| crystal | symmetry | case | functional | remark | result | measured |
|---|---|---|---|---|---|---|
| Hf3ZrPd8 | Immm | - | r²SCAN | - | formation energy from the elements -0.82 eV atom⁻¹ | - |
| rhombohedral GeSe6Sn2 | R-3 | - | rVV10 | - | volume 25.9 Å3/atom | - |
| trigonal Mo3S6Te2Ti | P3m1 | - | rVV10 | - | stiffness matrix element C33 58.09 GPa; stiffness matrix element C44 10.27 GPa; VRH Poisson's ratio 0.271 | - |
| tetragonal copper cadmium germanium sulfide | I-4 | at the lattice parameters of Cu2ZnGeS4 | HSE06 | - | calculated band gap 1.97 eV | unstrained Cu2CdGeS4 (orthorhombic wurtzite-like, Pmn21): band gap = 2.05 eV (quoted from earlier experiment) |
| tetragonal AsB2N | P-4m2 | (001) plane strained biaxially by +1.5% | HISS | - | calculated band gap 1.26 eV | - |
| WTe3Se8 | R-3m | at 3 GPa | r2SCAN+rVV10 | - | minimum optical phonon frequency ω_min at the Γ point (imaginary modes negative) 50.72 cm^-1 | - |
| orthorhombic GaInN4Sc2 | Cmmm | (100) plane strained biaxially by +2.4% | r²SCAN | - | longest Sc bond length in the first coordination shell 2.330 Å; strain component in the direction normal to (100) -0.998 % | - |
| orthorhombic C6Ta5W | C222 | - | BLYP | - | density of states within about 0.4 eV of the Fermi energy 0.423 states/eV per atom | - |
| orthorhombic Ga2SeTe2 | Imm2 | - | GGA-PBEsol | doubtful | electron band mass 0.27 m₀ | - |
| tetragonal IrPtSi | P4/nmm | - | r2SCAN-L | - | density of states within about 0.2 eV of the Fermi energy 0.447 states/eV per atom | - |
| hexagonal Ge2Hf6Ni | P-62m | [0001] axis strained uniaxially by +0.5% | GGA-PBEsol | - | volume 18.5 Å3/atom | - |
| rhombohedral AsCu3Mg2 | R-3m | - | GGA-PBEsol | - | minimum optical phonon frequency ω_min at the Γ point (imaginary modes negative) 85.10 cm^-1 | - |
| orthorhombic AlO8ScTa2 | Cmmm | - | GGA-PBEsol | - | directionally averaged long-wavelength refractive index 2.247 | - |
| tetragonal BaFMgSb | P4/nmm | - | r²SCAN | - | compression modulus 42 GPa | - |
| rhombohedral CaMgSe2 | R3m | - | GGA-PBEsol | - | volume 22.8 Å3/atom | - |
| trigonal CaNiO6Ru | P312 | at the lattice parameters of BaRuNiO6 | SCAN+rVV10 | - | calculated band gap 0.00 eV | - |
| AlScIn2N4 | R-3m | - | GGA-PBEsol | - | formation energy from the elements -0.69 eV atom⁻¹ | - |
| V5Mg | Cmmm | - | r²SCAN | - | density of states within about 0.2 eV of the Fermi energy 0.927 states/eV per atom | - |
| tetragonal AgAlS4Sn | I-4 | (001) plane strained biaxially by +1.6% | PET-OMat-S (machine-learned potential) | - | strain energy 1.426 meV/atom; average in-plane normal stress (+ tensile, − compressive) 0.605 GPa | - |
| half-Heusler AsIrTi | - | - | GGA-PBEsol | - | volume 16.9 Å3/atom | - |
| matlockite-type BaClF | P4/nmm | under +3.6% shear between [001] and [110] | r2SCAN+D4 | - | strain energy 2.030 meV/atom; stress in shear 0.780 GPa | - |
| monoclinic Se4TiZr | P2/m | - | rVV10 | - | average nearest-neighbor distance at the 3-coordinate Se site 2.657 Å | - |
| tetragonal Mo4Nb3Ta | P4/mmm | - | HSE06 | - | calculated band gap 0.00 eV | - |
| monoclinic Pb5S4Se | C2/m | - | AM05 | doubtful: the gap is so narrow that the bands may be inverted | electron band mass 0.12 m₀ | - |
| orthorhombic Pt3Ti5 | Cmmm | - | BEEF-vdW | - | density of states within about 0.2 eV of the Fermi energy 1.411 states/eV per atom | - |
| rhombohedral O3RuSb | R3c | - | GGA-PBEsol | - | calculated band gap 0.00 eV | - |
| monoclinic GeSi3TaW | Cm | - | SOGGA11 | - | volume 15.0 Å3/atom | - |
| tetragonal Co2FeSn4 | I4/mmm | - | r²SCAN | doubtful | formation energy from the elements 0.34 eV atom⁻¹ | - |
| trigonal BaBiO6Sb | P312 | - | GGA-PBEsol | - | compression modulus 83 GPa | - |
| monoclinic Pb5S6Sn | C2/m | - | GGA-PBEsol | - | formation energy from the elements -0.55 eV atom⁻¹ | - |
| tetragonal CaGeO | P4/nmm | at the lattice parameters of CaGeN | LDA | - | density of states within about 0.2 eV of the Fermi energy 0.263 states/eV per atom | - |
| tetragonal AuPd2V | P4/mmm | [100] axis strained uniaxially by -0.75% | LDA | - | density of states within about 0.2 eV of the Fermi energy 0.866 states/eV per atom; average Fermi velocity 4.214 10⁵ m/s | - |